{"formula": "rock-salt titanium(II) oxide", "xc": "MACE-MPA-0 (machine-learned potential)", "V/N [Å³/atom]": 9.7, "expt.": "volume = 9.11 Å³/atom (diffraction)"}
{"formula": "Sr2Pd2CuGe3", "sg": "Pm, #6", "xc": "PET-OMat-S (machine-learned potential)", "V/N [Å³/atom]": 21.5}
{"formula": "LaH2I", "sg": "P-3m1, #164", "xc": "rVV10", "V/N [Å³/atom]": 21.1}
{"formula": "Rb2Hg4ScAlTe8", "sg": "P222, #16", "xc": "MACE-MPA-0 (machine-learned potential)", "V/N [Å³/atom]": 41.4}
{"formula": "NbMoW12Al2", "sg": "C2/m, #12", "xc": "r2SCAN+SOC", "V/N [Å³/atom]": 15.8}
{"formula": "Mg2HgSe3", "sg": "Cc, #9", "xc": "DFT-PBEsol", "V/N [Å³/atom]": 27.0}
{"formula": "Cu2SiSe3", "sg": "Cc, #9", "xc": "DFT (r2SCAN)", "V/N [Å³/atom]": 20.7}
{"formula": "W2Co3Pt4", "sg": "C2/m", "xc": "DFT-PBEsol", "V/N [Å³/atom]": 13.5}
{"formula": "Y8FeGa2", "sg": "C2/m, #12", "xc": "MACE-MPA-0 (machine-learned potential)", "V/N [Å³/atom]": 26.2}
{"formula": "Hf4Ti4Ni3Pd", "sg": "Pm, #6", "xc": "DFT (r2SCAN)", "V/N [Å³/atom]": 16.9}
{"formula": "Zr5Pt3", "sg": "P-4m2, #115", "xc": "EAM (force field)", "V/N [Å³/atom]": 20.6}
{"formula": "In2Al2BAs3P2", "sg": "Cm", "xc": "DFT-PBEsol", "V/N [Å³/atom]": 21.5}
{"formula": "K2NiF4-type Sr2CrO4", "xc": "DFT-PBEsol", "V/N [Å³/atom]": 12.6, "expt.": "Sr2CrO4 (Pna21): volume = 14.80 Å³/atom (diffraction)"}
{"formula": "Ba2NiPd3P8", "sg": "P-4m2, #115", "xc": "DFT (r2SCAN)", "V/N [Å³/atom]": 19.3}
{"formula": "Ca4Zn2N2BiSb", "sg": "Pm, #6", "xc": "HSEsol", "V/N [Å³/atom]": 21.7}
{"formula": "RbKBi2O4", "sg": "C2", "xc": "hybrid DFT (HSE06)", "V/N [Å³/atom]": 21.0}
{"formula": "PbGeO3", "sg": "Pm-3m", "xc": "vdW-DF3-opt2", "V/N [Å³/atom]": 11.6, "expt.": "PbGeO3 (R-3): volume = 17.08 Å³/atom (293 K, diffraction)"}
{"formula": "Mn (manganese metal)", "sg": "Cmcm, #63", "xc": "DFT (r2SCAN)", "V/N [Å³/atom]": 10.5, "expt.": "Mn (I-43m): volume = 12.20 Å³/atom (diffraction)"}
{"formula": "K2CuVS4", "sg": "Fddd, #70", "xc": "DFT-PBEsol", "V/N [Å³/atom]": 23.8}
{"formula": "Pb2TeS", "sg": "Pmmm, #47", "xc": "DFT (r2SCAN)", "V/N [Å³/atom]": 30.8}
{"formula": "Zn2GeSiAs4", "sg": "I-4, #82", "xc": "MACE-MPA-0+D3(BJ) (machine-learned potential)", "V/N [Å³/atom]": 22.0}
{"formula": "SrSc2S3O", "sg": "Cmc21, #36", "xc": "DFT (r2SCAN)", "V/N [Å³/atom]": 19.6}
{"formula": "Mg4Pt4ZnIn3", "sg": "P-43m, #215", "xc": "hybrid DFT (HSE06)", "V/N [Å³/atom]": 20.6}
{"formula": "PdPtNiTe6", "sg": "P312", "xc": "BEEF-vdW", "V/N [Å³/atom]": 25.7}